Formula; Symmetry; System; observed; Functional; Remark; Theoretical bandgap energy [eV]
Mg2TaN3; Cmc2_1, No. 36; -; -; hybrid DFT (HSE06); -; 4.17
calcium magnesium nitride (CaMg2N2); P-3m1, No. 164; start: r²SCAN; band gap = 3.25 eV (powder, optical reflectance); GW (G0W0@r2SCAN); -; 3.77
Sr5Cr5O14; R-3m, No. 166; -; -; hybrid DFT (HSE06); -; 0.00
two-layer pseudowollastonite (monocalcium silicate); -; -; -; r2SCANh; -; 6.34
antimony(III) sulfide (Sb2S3); Fd-3m, No. 227; -; Sb2S3 (Pnma): band gap = 1.63 eV (300 K, direct); HSE06+D3; -; 2.49
KNaGdTaO5; P4/nmm, No. 129; -; -; hybrid DFT (HSE06); -; 4.86
Y2BeO4; Pnma; -; -; hybrid DFT (HSE06); -; 5.76
NaCaNdF6; P3; -; -; hybrid DFT (HSE06); 4f levels left out; 9.80
Sc3Cu2Ga; P-3m1, No. 164; -; -; DFT (r2SCAN); -; 0.00
monoclinic yttrium(III) oxide; -; -; Y2O3 (Ia-3): band gap = 5.6 eV (approximate); DD-r2SCANH with spin-orbit coupling; -; 6.70
LaNi2Rh3; P6/mmm; -; -; DFT (r2SCAN); -; 0.00
BiZnO3; R3; -; -; hybrid DFT (HSE06); -; 1.47
beta-K2Hg3Ge2S8; -; -; band gap = 2.7 eV; DD-r2SCANH with spin-orbit coupling; -; 2.88
Pr3InO; Pm-3m; -; -; r2SCAN+rVV10; 4f levels left out; 0.00
barium perchlorate (Ba(ClO4)2); Fddd, No. 70; -; -; evGW0; -; 10.45
Cd2PCl2; P2_1/c, No. 14; -; -; r2SCAN+rVV10; -; 1.84